Within DFT-HSE06, K<sub>4</sub>ThS<sub>4</sub> in C2/m is found to have an average volume per atom of 33.4 Å³/atom.

Within DFT-r2SCAN, CsInS<sub>2</sub> in R-3m (constrained to the CsScS<sub>2</sub> lattice) is found to have a hole effective mass m<sub>h</sub>* harmonically averaged over directions of 0.698 mₑ.

Within PBEsol+D3(BJ), CSe<sub>2</sub> in P4<sub>2</sub>/mnm (external pressure of 0.5 GPa) is found to have a theoretical bandgap energy of 1.46 eV.

In<sub>6</sub>N<sub>3</sub>PAs<sub>2</sub> in P3m1 (P3m1 ordered phase, 8% dissimilar pairs) was studied in DFT-PBEsol, where its formation energy per atom equals 0.09 eV atom⁻¹.

V4C2GaSn in P-6m2 was studied in SCAN, where its DOS near E<sub>F</sub> (about ±0.2 eV) equals 0.607 states/eV per atom.

Within DFT-r2SCAN, HfRuRhIn in P4<sub>2</sub>/mmc is found to have an energy per atom referenced to the F-43m atomic arrangement of -3.362 meV/atom.

Within DFT (LDA), Ti<sub>4</sub>S<sub>5</sub>Se<sub>2</sub>Te in P3m1 (remark: doubtful: it includes the strain energy of another functional's geometry) is found to have a formation energy per atom of -1.22 eV atom⁻¹.

Within WC, Ta<sub>3</sub>W<sub>3</sub>Mo<sub>2</sub> in Immm is found to have a DOS near E<sub>F</sub> (about ±0.2 eV) of 0.477 states/eV per atom.

Within DFT-PBEsol, Au<sub>6</sub>InSn<sub>2</sub> in C2/m is found to have a shortest In–neighbor distance in the first coordination shell of 2.834 Å and a longest In bond length in the first coordination shell of 2.914 Å.

WZn6 in Fm-3m was studied in DFT-r2SCAN, where its compression modulus equals 113 GPa.

Within AM05, ZnTe in P6<sub>3</sub>mc (biaxially strained by -1% in the (0001) plane) is found to have an elastic strain energy of 2.059 meV/atom and a mean in-plane stress (negative in compression) of -1.073 GPa.

Cr<sub>5</sub>Ir in P4/mmm (biaxially strained by -1% in the (100) plane) was studied in DFT-PBEsol, where its mean in-plane stress (negative in compression) equals -5.562 GPa.

DyInSe<sub>2</sub> in R-3m was studied in SevenNet-0 (machine-learned potential), where its formation energy per atom equals -1.32 eV atom⁻¹.

BaTiAs2O8 in P-3 (+1.5% biaxial strain in the (0001) plane) was studied in ωB97X, where its theoretical bandgap energy equals 9.71 eV.

Within DFT-r2SCAN, Li<sub>4</sub>SnSiS<sub>6</sub> in P1 (under uniaxial strain of +1.5% in the [100] direction) is found to have a median ħω of optical transitions of 7.040 eV, an elastic strain energy of 0.623 meV/atom and a tension-positive uniaxial stress of 0.751 GPa.

Within DFT-r2SCAN, HfCoC2 in P4/nmm is found to have a formation energy per atom of -0.39 eV atom⁻¹.

Within HSE03+SOC, tetragonal La3AuN3 in P4/mmm is found to have a theoretical bandgap energy of 0.00 eV.

Na<sub>2</sub>MnSnSe<sub>4</sub> in I-4 (under uniaxial strain of +2.4% in the [001] direction) was studied in PET-OMat-S (machine-learned potential) (remark: doubtful: it relaxed to a cell whose proportions differ from the given one's by over 8%), where its average volume per atom equals 30.3 Å³/atom.

PdCu<sub>2</sub>Si in I-4m2 was studied in PET-OMat-S (machine-learned potential), where its average volume per atom equals 12.8 Å³/atom.

Sr<sub>2</sub>FeNbO<sub>6</sub> in C2/m (ε = +2.4% along [010], all other strain components zero) was studied in DFT-HSE06 (remark: not the ground state), where its net magnetization equals 0.50 μB/atom.

Ta<sub>3</sub>Zr<sub>2</sub>CN<sub>4</sub> in P3m1 (constrained to the Ta<sub>3</sub>Nb<sub>2</sub>CN<sub>4</sub> lattice) was studied in DFT-HSE06, where its theoretical bandgap energy equals 0.00 eV.

Within DFT-PBEsol, K<sub>2</sub>TeBrCl<sub>5</sub> in I4mm (under uniaxial strain of -2.4% in the [100] direction) is found to have an average volume per atom of 28.6 Å³/atom.

Within DFT-r2SCAN, Cu3ZnAl2 in Immm is found to have a DOS near E<sub>F</sub> (about ±0.4 eV) of 0.167 states/eV per atom and an energy per atom referenced to the Imma atomic arrangement of 0.879 meV/atom.

Within DFT-r2SCAN, RuCuAl<sub>3</sub> in I4mm (+2.25% shear, axes [110] and [001]) is found to have an average nearest-neighbor distance of 2.536 Å, a shortest Ru–neighbor distance in the first coordination shell of 2.525 Å and a longest Ru bond length in the first coordination shell of 3.123 Å.

Within BEEF-vdW, Ti<sub>2</sub>WCo<sub>3</sub>AlGe<sub>2</sub> in Pm (remark: doubtful: it includes the strain energy of another functional's geometry) is found to have a formation energy per atom of -0.28 eV atom⁻¹.

Within DFT (LDA), Cr<sub>8</sub>Pt in I4/mmm (remark: doubtful: it includes the strain energy of another functional's geometry) is found to have a formation energy per atom of 0.08 eV atom⁻¹.

Within DFT-HSE06, CaBi<sub>2</sub>O<sub>6</sub> in P-31m (biaxially strained by +1% in the (10-10) plane, cell otherwise fixed) is found to have an electron band mass of 0.37 mₑ.

HfSn<sub>3</sub>S<sub>7</sub>Se in R3m (biaxially strained by -2.4% in the (0001) plane, cell otherwise fixed) was studied in DFT-PBEsol, where its hole effective mass m<sub>h</sub>* harmonically averaged over directions equals 0.726 mₑ, its elastic strain energy equals 9.071 meV/atom and its mean in-plane stress (negative in compression) equals -2.646 GPa.

Within r²SCAN+D4, SrAuAs in P-6m2 (external pressure of 1.5 GPa) is found to have a theoretical bandgap energy of 0.00 eV.

SbSeI in Pnma (biaxially strained by +1.5% in the (001) plane) was studied in rev-vdW-DF2, where its average volume per atom equals 32.6 Å³/atom. Experimentally, unstrained SbSeI (Pnma) has a volume of 31.15 Å³/atom (diffraction).

YbPt in Pm-3m (biaxially strained by -1.2% in the (111) plane) was studied in PET-OMat-S (machine-learned potential), where its elastic strain energy equals 3.332 meV/atom and its mean in-plane stress (negative in compression) equals -2.189 GPa.

CdHg2ZnS4 in Ama2 was studied in SevenNet-0 (machine-learned potential), where its aggregate shear-wave velocity V<sub>S</sub> equals 1.607 km/s and its elastic-constant Debye temperature T<sub>D</sub> equals 184.2 K.